Within VASP (PBEsol), phosphorus-doped ZnTe with a dopant concentration of 10^16.89 cm⁻³, grown at 1000 °C and anion share 0.31 is found to have a log10 p (cm^-3) of 18.61, an acceptor ionisation energy of 0.0447 eV, a log10 of the solubility limit in cm⁻³ of 20.28 and a chemical-potential supersaturation of -1.25 eV.
Within r²SCAN, NaBa3TaO6 in R-3c is found to have a heat of formation of -2.99 eV per atom.
Within RPBE, a Li3Ca3Zn2P2(0001) slab in R3m is found to have a RPBE activation energy for N2 dissociation from the gas phase of 1.22 eV, a dissociation barrier of adsorbed N2 (RPBE) of 1.41 eV, a N2 dissociation TS energy (RPBE) of 1.22 eV, a RPBE molecular adsorption energy of N2 of -0.19 eV and a RPBE dissociative adsorption energy of N2 (adjacent fragments) of -0.42 eV.
Within r²SCAN+rVV10, the (001) surface of Na3TaCl2F6 in P21 is found to have a surface energy per unit area of 0.11 J/m^2.
NdRh2Ge2 in I4/mmm was studied in r²SCAN (remark: 4f moments left out), where its magnetic moment per atom equals 0.00 μ_B/atom. When it is measured, the saturation moment per atom is 0.518 μB (in a saturating field, 4.2 K, extraction magnetometry).
Within r²SCAN+rVV10, a ThPt2(1 1 2) slab in I4/mmm is found to have a surface energy per unit area of 1.69 J/m^2.
Within VASP (PBEsol), H in Pd (1000 ppm vacancies, 150°C) is found to have an E_m of 0.318 eV, a trap binding energy of 0.182 eV and a log₁₀ of the apparent diffusion constant in m²·s⁻¹ of -10.56.
Within r²SCAN+rVV10, LaPt in Pm-3m is found to have a magnetic moment per atom of 0.00 μ_B/atom.
CuZnS2 in P-4m2 was studied in r²SCAN, where its heat of formation equals -0.62 eV per atom.
Within r²SCAN, ZrPdAu in Cmcm is found to have a theoretical density of 12.19 g/cm^3, an energy above the lowest-energy combination of other phases of 10 meV atom⁻¹, a cohesive energy (E_coh) of 5.17 eV per atom and a density of states at the Fermi energy of 0.36 per eV per atom.
Cu: the Cu(111) surface with 2 C and 3 O added, structure 5b64f4 was studied in r²SCAN, where its energy difference ΔE with respect to the starting configuration equals -0.81 eV.
Within GGA-PBE, a LaZrOs4(0001) slab in P-3m1 (a different cut) is found to have a surface energy per unit area of 1.42 J/m^2.
H|Ge4|CH3 with 5.5×10¹² holes per cm² was studied in Quantum ESPRESSO (PBE, charged gate), where its electric-field-induced change in E_g equals -48 meV and its V_g equals -0.142 V.
GaIn3As4 (ε = −1%) was studied in GGA-PBEsol, where its formation energy with respect to the binary compounds equals 13.2 meV atom⁻¹.
Within r²SCAN+rVV10, RbLaPt4 in R-3m is found to have a theoretical density of 13.78 g/cm^3, an energy above the lowest-energy combination of other phases of 18 meV atom⁻¹, a cohesive energy (E_coh) of 5.65 eV per atom and a density of states at the Fermi energy of 0.52 per eV per atom.
Within r²SCAN, TmCu2ScS4 in P2/m is found to have a cell volume per atom of 18.8 Å³/atom.
Within r²SCAN, KTeF5 in Pnma is found to have a cell volume per atom of 16.8 Å³/atom. In the lab, KTeF5 (Pbcm) shows a volume of 17.39 Å³/atom (diffraction).
Si(HPO3)2 in P-3 was studied in DD-r²SCANH, where its lowest direct band-to-band transition energy minus band gap in DD-r2SCANH equals 0.19 eV.
Within our DFT code (PBE-D4), Hf in LAU-type silica with 0 Ge is found to have a host–guest binding energy for H2O of 77.3 kJ mol⁻¹, a theoretical density of 2.16 g/cm^3 and a pore limiting diameter of 2.9 Å.
Ba2Cu3TaO6 in P6_3/mcm was studied in HSE, where its calculated band gap equals 3.07 eV.
MgCuP in Pnma was studied in r²SCAN, where its magnetic moment per atom equals 0.00 μ_B/atom.
Within r²SCAN, brownmillerite Sr2In2O5 in Ima2 is found to have a theoretical density of 5.73 g/cm^3 and a cohesive energy (E_coh) of 4.87 eV per atom.
Within r²SCAN, ReAlSi in P4/mmm is found to have a theoretical density of 9.93 g/cm^3, an energy above the lowest-energy combination of other phases of 75 meV atom⁻¹, a cohesive energy (E_coh) of 5.66 eV per atom and a density of states at the Fermi energy of 0.09 per eV per atom.
MgAl2O4 spinel in Fd-3m was studied in r²SCAN, where its ε_elec from r2SCAN equals 2.90. When it is measured, the electronic permittivity is 3 (from n squared).
Ac2Ru2Al in Cmce was studied in r²SCAN, where its cell volume per atom equals 23.7 Å³/atom.
BaCdOSe in P6_3mc was studied in r²SCAN+rVV10, where its theoretical density equals 5.73 g/cm^3, its energy above the lowest-energy combination of other phases equals -36 meV atom⁻¹ and its cohesive energy (E_coh) equals 4.17 eV per atom.
Within HSE, double perovskite Ba2LuTaO6 is found to have a calculated smallest direct gap of 5.05 eV.
The (11-21) surface of SrPd5 in P6/mmm was studied in r²SCAN, where its surface energy per unit area equals 1.36 J/m^2.
RhSn4 in P3_121 was studied in r²SCAN, where its heat of formation equals -0.22 eV per atom.
Within r²SCAN, a HfIrPt(0 1 3) slab in Pnma is found to have a surface energy per unit area of 2.00 J/m^2.
Within r²SCAN+rVV10, rock-salt SrPo is found to have a magnetic moment per atom of 0.00 μ_B/atom.
Hg2PCl2 in C2/m was studied in r²SCAN, where its cell volume per atom equals 24.1 Å³/atom.